Computed values

Calculations on LiNiGa2 (space group #225) with r2SCAN yield a net magnetic moment μ of 0.00 Bohr magnetons per atom.
Calculations on Lu2O2S (space group #164) (temperature: 300) with Boltzmann equation in PET-MAD, on a structure that the potential relaxed and DFT didn't yield a mean phonon thermal conductivity κ_ph at 300 K from the Peierls-Boltzmann equation with a learned interatomic potential of 14.74 W m⁻¹ K⁻¹, a phonon thermal conductivity in the direction of highest conductivity at 300 K from Boltzmann transport calculations with an ML potential of 16.94 W m⁻¹ K⁻¹, a lowest principal lattice thermal conductivity (LTC) at 300 K from a phonon BTE calculation with a machine learning potential (MLP) of 10.34 W m⁻¹ K⁻¹, a κ_ph anisotropy ratio (max/min, 300 K, MLFF + BTE) of 1.64, a directionally averaged lattice thermal conductivity κ_L of the isotopically pure crystal at 300 K from the phonon BTE with an ML potential of 14.81 W m⁻¹ K⁻¹ and a MLIP-predicted mean relative line width of the phonon modes at 300 K from the Peierls-Boltzmann equation of 1.2 %.
Calculations on Sr2TcRh4B4 (space group #69) with PBEsol yield an atomic volume of 14.1 Å³/atom.
Calculations on Hf2TaN4 (space group C2/m) with r2SCAN yield a solar absorption efficiency of a flat surface of 66 %, a plasmonic quality factor −ε_1/ε_2 at 633 nm of 0.00, a reflectivity at 633 nm of 28 % and a visible light transmittance of a film 10 nm thick of 54 %.
Calculations on RbNbOCl4 (space group #5) with HSE06 yield a calculated min. direct gap of 3.76 eV.
With Boltzmann equation in r²SCAN, we obtain for α-GaF3 an orientationally averaged κ_lat at 300 K from r2SCAN of 11.71 W m⁻¹ K⁻¹.
With r2SCAN, we obtain for SrPd3Ga2 (space group #191) a majority-minus-minority spin polarisation of the current of 0.0 %.
With r2SCAN, we obtain for La2BeO4 (space group #62) a low-frequency dielectric constant of 15.3.
Calculations on Fe4(OH)F7 (space group #1) with derived from harmonic phonons (r²SCAN+U, with PBEsol+U's Born charges) yield a harmonic C_V per unit volume at 298 K from r2SCAN with a Hubbard U correction of 3.16 MJ/(m³·K).
Calculations on Li2S (space group #62) with r2SCAN (remark: without LO-TO splitting) yield a highest optical phonon frequency at Γ of 469 cm⁻¹. In experiments on Li2S (Fm-3m), the highest zone-centre phonon is 373 cm⁻¹ (powder, Raman spectroscopy).
With PBE, we obtain for BaPdAg (space group P213) a formation enthalpy of -0.33 eV/atom.
With r2SCAN, we obtain for YRhO3 (space group #62) a calculated E_gap of 1.20 eV.
Calculations on GdNiH3 (space group #63) with r2SCAN yield a crystal density of 7.58 g/cm³, an E_hull (compound itself excluded from the hull) of 8 meV atom⁻¹, a cohesive energy E_c of 3.67 eV/atom and a N(E_F) of 0.14 per eV per atom.
With r2SCAN, we obtain for LiBeBN2 (space group #8) a crystal density of 2.05 g/cm³, an E_hull (compound itself excluded from the hull) of 68 meV atom⁻¹ and a cohesive energy E_c of 5.32 eV/atom.
Calculations on KPtAg (space group #74) with r²SCAN with spin-orbit coupling yield an E_g (r2SCAN+SOC) of 0.00 eV.
Calculations on Ho2CrO6 (space group #15) with HSE06 (remark: 4f levels left out) yield a calculated min. direct gap of 3.05 eV.
Calculations on Th2CSb (space group #166) with vdW-DF3-opt2 yield a net magnetic moment μ of 0.00 Bohr magnetons per atom.
Calculations on half-Heusler ScPtSb (space group #216) with DD-r²SCANH with spin-orbit coupling yield a DD-r²SCANH E_g(min. direct) − E_g(fundamental) of 0.40 eV.
Calculations on LiIrO3 (space group R3c) (wavelength: 633, thickness: 200) with PBEsol, for the best-conducting or the mean polarisation yield an energy ħω_pl of the lowest plasma resonance (highest-conductivity or mean polarisation) of 1.91 eV.
With r2SCAN, we obtain for Th2N2S (space group #164) a net magnetic moment μ of 0.00 Bohr magnetons per atom.
Calculations on Cs2RuONI5 (space group #62) with r²SCAN+rVV10 yield a net magnetic moment μ of 0.00 Bohr magnetons per atom.
With Boltzmann transport at a constant relaxation time (r²SCAN's bands fitted to HSE06's, with spin-orbit coupling), we obtain for Ba2TiSnO6 (space group #225) (temperature: 600, bands: hse06, doping: 21) a thermopower at 600 K for hole doping of 10²¹ cm⁻³ within the constant scattering time approximation of 217 μV/K, a conductivity effective mass m*_c at 600 K for a hole concentration of 10²¹ cm⁻³ of 2.05 m₀, a Fermi surface complexity factor at a hole concentration of 10²¹ cm⁻³ and 600 K of 4.4, a p-type PF_max (600 K, τ = 10 fs) of 64.4 μW/(cm K²), a doping-optimized p-type power factor along the most favorable axis at 600 K for a 10 fs scattering time of 64.4 μW/(cm K²) and a p-type power factor anisotropy at 600 K (best-axis peak over worst-axis value at the same doping) of 1.0.
Calculations on YCoBN (space group P4/nmm) with r2SCAN yield an intrinsic resistivity at 300 K of 17.4 uOhm cm.
Calculations on Ac2Ni2Br (space group #187) with r²SCAN+rVV10 yield a formation enthalpy of -0.85 eV/atom.